Simulation summary

| formula | space group | system | method | remark | result | experimental value |
|---|---|---|---|---|---|---|
| NbRuNiAl | F-43m | - | PET-OMat-S (machine-learned potential) | - | energy of formation -0.42 eV per atom | - |
| intermetallic TiTaNbRh (110) | P4mm | 9.0 Å film | LDA | - | density of states within about 0.2 eV of the Fermi level 1.157 states/eV per atom | - |
| rock-salt SnTe | Fm-3m | - | rMS-RPBEl | - | volume 32.1 Å³ per atom | volume = 31.11 Å³/atom (diffraction) |
| tricalcium aluminate (Ca3Al2O6) | I4/mmm | (101) face, 10.8 Å film | r2SCAN+D4 | - | electron affinity 1.71 eV | - |
| La2Sc2Bi2P | I4/mmm | (100) surface, 9.7 Å film | HSE06 | - | computed band gap 0.00 eV | - |
| Cd6 S5 Se1 | C222 | - | PBEsol | - | mean electron mass 0.10 electron masses | - |
| Ga2 S1 Te1 | P-3m1 | 2D slab, 2 layers | rev-vdW-DF2 | - | electron affinity 4.90 eV | - |
| Al1 Ga5 N2 P4 | Cm | point defect P(Ga)⁰ (site 5 of 5), 36-atom cell, from the pure elements | HSE06 | doubtful: it includes the strain energy of another functional's geometry | defect formation energy 2.47 eV | - |
| chalcopyrite copper indium telluride | - | point defect Lu(In), 1 in 8 | vdW-DF-C09 | doubtful: it includes the strain energy of another functional's geometry | substitution energy -1.45 eV | - |
| intermetallic TaV5W6 (001) | Immm | 13.0 Å film | r2SCAN | - | mean distance to the nearest neighbour 2.627 Å; distance between the film's outermost nuclei 10.92 Å; shortest distance between two atoms 2.577 Å | - |
| Hf3 S9 Te1 Zr2 | - | point defect N(S) (site 3 of 9) in a sheet, 1 in 18 | r2SCAN | - | computed widest gap near the Fermi level 0.266 eV; computed gap between filled and empty levels 0.000 eV | - |
| rhombohedral KNbO3 | R3m | Co substituting for Nb, 1 in 7 | r2SCAN | - | lattice constant a 5.658 Å; lattice constant c 6.974 Å; mean distance from the doped site to its 6 nearest neighbours 1.980 Å; change in volume per atom -0.917 % | - |
| indium gallium phosphide (In3GaP4) | I212121 | point defect P(In)⁰ (site 2 of 3), 32-atom cell, from the pure elements | HSE06 | doubtful: it includes the strain energy of another functional's geometry | defect formation energy 2.98 eV | - |
| K2CuPbN6O12 | Fmmm | - | PBEsol | - | spin polarisation near the Fermi level -41.37 %; largest spin moment on one atom 0.446 μB | - |
| CoC4N2H4Cl2 | - | 2D slab | LDA | doubtful | computed widest gap near the Fermi level 0.635 eV; computed gap between filled and empty levels 0.000 eV | - |
| As1 Ga2 Sb1 | P1 | point defect Ge(Ga) (site 8 of 8), 1 in 16 | SevenNet-l3i5 (machine-learned potential) | - | substitution energy 0.80 eV | - |
| intermetallic BaAg3Sn (100) | I4mm | 7.4 Å film | r2SCAN | - | surface energy 0.73 J/m² | - |
| Ge3 Si2 Sn2 | Cm | point defect Ga(Sn) (site 2 of 4), 1 in 12 | PET-OMAD-S (machine-learned potential) | - | substitution energy -0.19 eV | - |
| Ge1 Te4 Ti1 | Cmc21 | - | r2SCAN+D3(BJ) | - | lattice constant a 3.907 Å; lattice constant b 15.99 Å; lattice constant c 10.84 Å | - |
| intermetallic Ba2AgGa3 | Fmmm | point defect Rb(Ba) (next to 2 Ag and 10 Ga), 1 in 8 | HSE03 | - | density of states within about 0.4 eV of the Fermi level 0.610 states/eV per atom | - |
| Cs2Ag2CrTe4 | C2/m | - | SevenNet-0 (machine-learned potential) | - | elastic Debye temperature 119.2 K | - |
| Al1 Ga3 Li4 Pt4 Ti4 | I4mm | - | TM | doubtful: it includes the strain energy of another functional's geometry | energy of mixing from LiTiPtGa and LiTiPtAl in the P4/nmm structure 1.541 meV/atom | - |
| As1 Te2 | - | (0001)-oriented film, about 11 Å thick, with S for the outermost Te | PBEsol+D3(BJ) | doubtful | density of states within about 0.2 eV of the Fermi level 0.394 states/eV per atom | - |
| Pb7 S5 Se2 | P-1 | point defect Pb(i)⁰, 28-atom cell | HISS+SOC | doubtful | computed widest gap near the Fermi level 0.281 eV | - |
| Hf2Pd | Fd-3m | neutral Hf vacancy (6-fold site), 24-atom cell, Pd-rich | HSE06 | doubtful: it includes the strain energy of another functional's geometry | defect formation energy 2.34 eV | - |
| C1 N1 Nb1 Zr1 | Pmm2 | point defect v(Zr)⁰ (next to 2 C and 4 N), 32-atom cell | MS1 | - | density of states within about 0.4 eV of the Fermi level 0.313 states/eV per atom | - |
| strontium hafnate (SrHfO3) | Cmcm | point defect Gd(Sr) (4-fold site), 1 in 8 | PBEsol+U | - | computed widest gap near the Fermi level 3.898 eV; computed gap between filled and empty levels 0.000 eV | undoped SrHfO3 (cubic perovskite, Pm-3m): band gap = 6.1 eV |
| tetragonal sodium thioantimonate (100) | P-421c | 10.6 Å film | PBEsol | - | electron affinity 4.10 eV | - |
| alpha-PbO2-type germanium dioxide | - | vanadium at the germanium position, 1 in 8 | WC | - | net spin moment of the cell 1 μB; largest spin moment on one atom 0.915 μB | - |
| Pb1 S1 Sn1 Te1 | Pmmm | - | PBEsol | - | energy of formation -0.33 eV per atom | - |
| ZrTaC2 | Pmmn | (010) surface, 6.8 Å film | r2SCAN+rVV10 | - | work function 3.42 eV | - |
| B20 PdAl | - | point defect Co(Al), 1 in 16 | r2SCAN | - | substitution energy 2.33 eV | - |